With AM05, we obtain for the manganese aluminum titanium oxide MnAl2TiO6 (R3) ((0001) plane strained biaxially by +1%) (remark: not the ground state) a magnetic moment per atom of 0.50 Bohr magnetons per atom.
Calculations on PrSCl (P4/nmm) with LC-ωPBE yield a magnetic moment per atom of 0.67 Bohr magnetons per atom.
Calculations on CeScNi2Bi2 (P-4m2) with PBEsol+SOC yield a magnetic moment per atom of 0.14 Bohr magnetons per atom.
With PBEsol, we obtain for the yttrium iron sulfide YFe2S6 (P-31m) a magnetic moment per atom of 0.08 Bohr magnetons per atom.
Calculations on the magnesium vanadium oxide MgV2O5 (Cmcm) (-2.4% [001] uniaxial strain) with vdW-DF-cx yield a magnetic moment per atom of 0.25 Bohr magnetons per atom.
Calculations on VS2 (Pa-3) with OFR2 yield a magnetic moment per atom of 1.00 Bohr magnetons per atom.
Calculations on the Mn-Co-Pt-Pd compound Mn2CoPt2Pd3 (Amm2) with MS-B86bl yield a magnetic moment per atom of 1.39 Bohr magnetons per atom.
With PBEsol, we obtain for the Mn-Ag-Al compound Mn2AgAl3 (P4/mmm) (-1.5% [001] uniaxial strain) a magnetic moment per atom of 0.67 Bohr magnetons per atom.
With HISS, we obtain for MgCoC4N4Se4 (I-4) a magnetic moment per atom of 0.21 Bohr magnetons per atom.
Calculations on SrRuO3 (I4/mcm) (at 1.5 GPa) with LDA+SOC yield a magnetic moment per atom of 0.25 Bohr magnetons per atom. Experimentally, SrRuO3 (GdFeO3-type orthorhombic perovskite, Pnma) at ambient pressure has a saturation moment per atom of 0.32 μB (approximate).
With HSE06, we obtain for the iron rhodium sulfide FeRh2S4 (P-1) (in the unit cell of FeRh2Se4) a magnetic moment per atom of 0.00 Bohr magnetons per atom.
Calculations on the Co-Ni-Cu compound Co2NiCu (P21/m) ([100] axis strained by +3%, remaining dimensions unchanged) with r2SCAN yield a magnetic moment per atom of 1.10 Bohr magnetons per atom.
With PBEsol, we obtain for PaAsSe (P4/nmm) (remark: doubtful) a magnetic moment per atom of 0.15 Bohr magnetons per atom.
With LDA, we obtain for the copper molybdenum chloride Cu2MoCl6 (R-3) a magnetic moment per atom of 0.22 Bohr magnetons per atom.
Calculations on the Mn-Co compound MnCo3 (P-6m2) with r2SCAN+SOC yield a magnetic moment per atom of 1.99 Bohr magnetons per atom. Experiment gives Co0.75Mn0.25 (alloy, Fm-3m) a saturation moment per atom of 0.5 μB (magnetisation).
With LDA, we obtain for the lead molybdenum fluoride PbMoF6 (P312) a magnetic moment per atom of 0.25 Bohr magnetons per atom.
With mBEEF, we obtain for the radium molybdenum fluoride RaMoF6 (R-3m) ((11-20) plane strained biaxially by +2%) a magnetic moment per atom of 0.25 Bohr magnetons per atom.
Calculations on the Co-Cu-Ni compound Co4Cu5Ni (P2/m) (+0.8% [100] uniaxial strain) with PBEsol yield a magnetic moment per atom of 0.70 Bohr magnetons per atom.
Calculations on Sr2LaRuO6 (P-1) (on the lattice of Ba2LaRuO6) with HLE17 yield a magnetic moment per atom of 0.30 Bohr magnetons per atom.
Calculations on In2Cu2PtCoZr2 (P-4m2) with PBEsol+SOC yield a magnetic moment per atom of 0.08 Bohr magnetons per atom.
Calculations on the strontium iron tungsten oxide Sr2FeWO6 (Fm-3m) (opposite spins on successive (111) layers) with PBEsol yield a magnetic moment per atom of 0.00 Bohr magnetons per atom.
With HISS, we obtain for the Ce-Zn-Pb compound CeZnPb (P63/mmc) a magnetic moment per atom of 0.41 Bohr magnetons per atom.
With r2SCAN, we obtain for FeCuBr2I2 (P1) (+2% (010) biaxial strain, out-of-plane dimension fixed) a magnetic moment per atom of 0.00 Bohr magnetons per atom.
With PBEsol, we obtain for CuFeO2 (C2/m) (-1.2% biaxial strain in the (001) plane) a magnetic moment per atom of 0.00 Bohr magnetons per atom. When unstrained CuFeO2 (delafossite, rhombohedral, R-3m) is measured, the saturation moment per atom is 1.25 μB (powder, in a saturating field, 8 K, pulsed-field magnetization).
Calculations on Hf2Co3Ni4 (C2/m) (-2.4% biaxial strain in the (010) plane, other dimensions held) with PBEsol yield a magnetic moment per atom of 0.28 Bohr magnetons per atom.
Calculations on the Mn-Pt-Pd-Ni compound Mn2PtPdNi4 (Pmm2) with r2SCAN yield a magnetic moment per atom of 1.36 Bohr magnetons per atom.
Calculations on the lithium strontium chromium oxide Li2SrCrO4 (I-42m) with LC-ωPBE yield a magnetic moment per atom of 0.25 Bohr magnetons per atom.
With LAK, we obtain for Mn4NiGa5 (P4/mmm) (on the lattice of Mn4NiAl5) a magnetic moment per atom of 1.25 Bohr magnetons per atom.
With PBEsol+SOC, we obtain for CeCu2Pb2 (I4/mmm) a magnetic moment per atom of 0.16 Bohr magnetons per atom.
With PBEsol, we obtain for the hafnium chromium nitride Hf3CrN4 (R-3m) a magnetic moment per atom of 0.23 Bohr magnetons per atom.
With PBEsol, we obtain for the magnesium vanadium fluoride MgVF6 (C2/m) (C2/m site ordering, fraction of unlike pairs = 100%) a magnetic moment per atom of 0.12 Bohr magnetons per atom.
Calculations on the Au-Ni compound AuNi5 (C2/m) (pressure: 16 GPa) with TM yield a magnetic moment per atom of 0.49 Bohr magnetons per atom.